{"formula": "Cs2HfO3", "sg": "Cmce", "xc": "DFT-r2SCAN", "static permittivity": 10}
{"formula": "Al₂InGa₅As₇Sb", "sg": "Pm, No. 6", "case": "ε_[001] = -1%, uniaxial", "xc": "MACE-MPA-0 (machine-learned potential)", "energy relative to the unstrained cell [meV/atom]": 0.739, "uniaxial stress, positive in tension [GPa]": -0.948}
{"formula": "B2 NiMn", "sg": "Pm-3m", "xc": "DFT-PBEsol", "density [g/cm³]": 7.982, "mean distance to the nearest neighbour [Å]": 2.485, "lattice constant a [Å]": 2.870, "mean distance from the Mn site to its 8 nearest neighbours [Å]": 2.485, "experiment": "a = 2.98 Å (diffraction)"}
{"formula": "Ta₅Ni", "sg": "P4/mmm, No. 123", "xc": "r2SCAN-L", "volume [Å³/atom]": 17}
{"formula": "Mg₅BeNiO₈", "sg": "Immm, No. 71", "xc": "PET-MAD-S 1.6 (machine-learned potential)", "volume [Å³/atom]": 9}
{"formula": "Ga₂AlP₃", "sg": "Cm, No. 8", "xc": "PBEsol+D3", "remark": "doubtful: it includes the strain energy of another functional's geometry", "energy of formation [eV/atom]": -0.4}
{"formula": "C₁₆H₈Br₂P₂O₂", "sg": "P2₁/c, No. 14", "xc": "HSE06+D3", "remark": "doubtful: the cells may differ in a second way, such as a distortion that only some of them made, so their differences needn't come from the stated change", "mean distance from the P site to its first shell of neighbours [Å]": 1.751}
{"formula": "IrIn2", "sg": "Fm-3m", "xc": "DFT-r2SCAN", "density [g/cm³]": 10.90, "mean distance to the nearest neighbour [Å]": 2.754, "lattice constant a [Å]": 6.359, "mean distance from the In site to its 4 nearest neighbours [Å]": 2.754}
{"formula": "In₄ZrTe₄", "sg": "P1̄, No. 2", "case": "+2% strain along the [001] axis, no transverse cell relaxation", "xc": "N12", "energy relative to the unstrained cell [meV/atom]": 1.488, "uniaxial stress, positive in tension [GPa]": 0.859}
{"formula": "Ni₂ZnSi₂", "sg": "C2/m, No. 12", "xc": "DFT-r2SCAN", "density of states within about 0.2 eV of the Fermi level [states/eV per atom]": 0.298, "shear modulus (Hill average) [GPa]": 56.81, "Young's modulus (Hill average) [GPa]": 150.0, "Poisson's ratio (Hill average)": 0.320, "longitudinal speed of sound in a polycrystal [km/s]": 6.067, "transverse speed of sound in a polycrystal [km/s]": 3.119}
{"formula": "Ge6TeSe3S2", "sg": "P1", "case": "-3% biaxial strain in the (001) plane, other dimensions held", "xc": "DFT-PBEsol", "calculated band gap [eV]": 0.0}
{"formula": "Y₂Cr₂C₃", "sg": "C2/m, No. 12", "case": "under biaxial strain of +1% in the (001) plane", "xc": "MS-B86bl", "volume [Å³/atom]": 14}
{"formula": "SrLi₂SiTe₄", "sg": "I222, No. 23", "xc": "DFT-HSE06", "mean electron mass [m_e]": 0.32}
{"formula": "MgGeZnSe₃", "sg": "P3m1, No. 156", "case": "1 GPa", "xc": "SCAN+rVV10", "calculated smallest direct gap [eV]": 1.277}
{"formula": "HfFeNiSi2", "sg": "I-4m2", "xc": "DFT-PBEsol", "lowest optical phonon at the zone centre (negative if imaginary) [cm⁻¹]": 137.7}
{"formula": "KBrCl₆", "sg": "C2/m, No. 12", "xc": "DFT-HSE06", "calculated smallest direct gap [eV]": 3.142}
{"formula": "Ag2InGaO4", "sg": "P-3m1", "xc": "DFT-HSE06", "calculated band gap [eV]": 1.8}
{"formula": "CuGaCl₄", "sg": "I4̄, No. 82", "xc": "PET-MAD-S 1.6 (machine-learned potential)", "lowest optical phonon at the zone centre (negative if imaginary) [cm⁻¹]": 64.00}
{"formula": "NbNiSi₃", "sg": "Cmmm, No. 65", "case": "ε_[001] = -0.8%, uniaxial", "xc": "DFT-r2SCAN", "longest distance from Nb to its first shell of neighbours [Å]": 3.364, "mean transverse strain [%]": 0.199}
{"formula": "Re₂VS₄Te₂", "sg": "P3m1, No. 156", "xc": "PBEsol+DMFT", "largest lasting moment of a d shell in the paramagnet [μB]": 0.794, "largest instantaneous moment of a d shell [μB]": 2.036, "mass enhancement of the quasiparticles": 1.322}
{"formula": "EuSnSeTe", "sg": "I4̄m2, No. 119", "xc": "DFT-r2SCAN", "remark": "doubtful: it includes the strain energy of another functional's geometry", "energy of formation [eV/atom]": -1.2}
{"formula": "CuMnO2", "sg": "P-1", "case": "-2% uniaxial strain along [100]", "xc": "DFT-PBEsol", "net moment [μB/atom]": 0.0}
{"formula": "Mn₄NiC₂As", "sg": "P6̄m2, No. 187", "case": "under biaxial strain of +0.8% in the (112̄0) plane", "xc": "MACE-MPA-0 (machine-learned potential)", "volume [Å³/atom]": 11}
{"formula": "Al₄SiC₄", "sg": "P6₃mc, No. 186", "case": "under biaxial strain of -2% in the (0001) plane", "xc": "DFT-HSE06", "calculated smallest direct gap [eV]": 2.712, "hole mass (harmonic mean over directions) [m_e]": 0.978, "energy relative to the unstrained cell [meV/atom]": 14.56, "mean in-plane stress, positive in tension [GPa]": -10.91, "experiment": "unstrained Al4SiC4 (hexagonal wurtzite-type Al4SiC4, P63mc): smallest direct gap = 3.2 eV (phase modulated spectroscopic ellipsometry)"}